Calculated properties

formula  space group  expt.  theory  result
La4MgN2Ti2Zn  I4/mmm, No. 139  -  MACE-MPA-0 (machine-learned potential)  GH 38.98 GPa; polycrystalline Young's modulus (Hill) 98.58 GPa; elastic tensor component C11 88.64 GPa; elastic tensor component C12 50.57 GPa; elastic tensor component C13 49.05 GPa; elastic tensor component C33 180.1 GPa
K2Li2Se4Ti  C2/m, No. 12  -  GGA-PBEsol  GH 21.52 GPa; polycrystalline Young's modulus (Hill) 53.37 GPa; Voigt-Reuss-Hill Poisson ratio ν_VRH 0.240; polycrystalline longitudinal elastic wave velocity vl 4.102 km s⁻¹; transverse elastic wave velocity in the polycrystal 2.399 km s⁻¹
BaNb2O8Ti  C2/m, No. 12  -  SevenNet-l3i5+D3(BJ) (machine-learned potential)  GH 23.88 GPa; polycrystalline Young's modulus (Hill) 59.02 GPa; Voigt-Reuss-Hill Poisson ratio ν_VRH 0.236; polycrystalline longitudinal elastic wave velocity vl 4.071 km s⁻¹; transverse elastic wave velocity in the polycrystal 2.394 km s⁻¹; Debye temperature from elastic constants 309.9 K
zinc blende cadmium selenide  F-43m, No. 216  CdSe (F-43m): Young's modulus 53 GPa (film, on GaSb (211)B substrate, nanoindentation); CdSe (P63mc): shear modulus 15.29 GPa (polycrystal, 295 K, from pulse-echo speeds of sound)  GGA-PBEsol  GH 15.63 GPa; polycrystalline Young's modulus (Hill) 42.66 GPa; elastic tensor component C11 64.49 GPa; elastic tensor component C12 46.50 GPa; elastic tensor component C44 22.63 GPa; highest Gamma-point phonon wavenumber of the calculated cell 183.5 cm^-1